First-principles data

ZrGeTe4 (Cmc21) by HSE06+D3 => calculated VBM–CBM gap 0.56 eV; vs measured: optical gap 0.5 eV (roughly, an indirect gap, at room temperature, from a Tauc plot, on bulk flakes)
IrN2 (P21/c), (100) surface by r2SCAN => vacuum work function 4.87 eV
Ag2ZnSiO4 (Pc) by DD-RSH-CAM with spin-orbit coupling => calculated VBM–CBM gap 3.62 eV
SiTeS (P21/c), interstitial Co atom by r2SCAN+rVV10, against HSE06's band edges => donor transition level below the conduction band minimum 1.51 eV, acceptor transition level relative to the valence band maximum 1.87 eV, depth ΔE of the deepest defect level from the closer of E_c and E_v 1.16 eV
TaAu5 (C2/m) by r2SCAN => incompressibility 156 GPa
W3Mo (Fm-3m), dilute Sn solute by r2SCAN => dissolution energy of tin 1.33 eV, enthalpy of dissolution per Sn atom at saturation 1.33 eV, Sn-induced volume change per dopant atom 3.6 Å³
zinc-blende magnesium selenide by r2SCAN+rVV10 => net magnetic moment μ 0.00 Bohr magnetons per atom
PrBi7Zr6O24 (P1), (1-14) facet by r2SCAN => surface energy 0.98 J/m2
TlI7 (P-1), (110) surface by r2SCAN+rVV10 => semi-local DFT electron affinity (EA) 5.07 eV, VBM depth below vacuum (semi-local functional) 6.13 eV
Sc4HfN5 (Immm), interstitial Se atom by r2SCAN (remark: with one N atom pushed out of its site, with the framework broken) => E_b of one added Se atom -6.55 eV
lithium indate (LiInO2) (R-3m) by r2SCAN+rVV10 => E_form -1.99 eV/atom
Na6SrBr8 (Fm-3m) by r2SCAN+rVV10 => E_form -1.90 eV/atom
Th2Rh6H (Fm-3m) by r2SCAN => elastic shear modulus 77 GPa, Young modulus 203 GPa
AgGaTeSe (Cc), (22-3) facet by r2SCAN+rVV10 => surface energy 0.46 J/m2
MgRhO3 (P21/m) by r2SCAN (remark: the magnetic order is undecided) => maximum local moment m_max 0.47 μ_B, magnetisation μ_0M 0.22 T, spin polarization ratio at the Fermi energy (absolute value) 95 %
Zr2CoAl3 (R-3m) by r2SCAN => √⟨v_F²⟩ 2.82 10⁵ m/s, ω_p,a 2.31 eV, b-axis plasma frequency 2.31 eV, c-axis plasma frequency 2.96 eV
Zr2MnFe3 (R-3m), (11-26) surface by r2SCAN => vacuum work function 3.67 eV
Au4ZnIn2Sn3 (P3m1), (0001) surface by r2SCAN => E_ad of O using r²SCAN 0.478 eV, *OOH adsorption energy ΔE from r2SCAN 3.21 eV, r2SCAN adsorption energy of O relative to that of OOH -2.73 eV
Ti4NiSb2 (I4/mcm) by r2SCAN => elastic shear modulus 60 GPa, Young modulus 149 GPa
hafnium trisulphide (HfS3) (P21/m) by the RPA on parting layers (on PBEsol's orbitals, with r2SCAN+rVV10's spacing and relaxation) => exfoliation energy in the random phase approximation 18.0 meV/Å^2
SrMg24Zn4Ni3O32 (I4/mmm) by r2SCAN+U => volume per atom 9.6 Å^3/atom
TiWNi6 (P-6m2), (0001) facet by r2SCAN (remark: on the WNi3 side of (0001), with the saddle 0.72 eV below the gas) => r²SCAN barrier height E_b for dissociative chemisorption of gaseous H2S 0.00 eV
Sr2WO5 (Pnma) by HSE06 => volume per atom 13.7 Å^3/atom
MoRh2 (Pnma) by r2SCAN => elastic shear modulus 142 GPa, Young modulus 366 GPa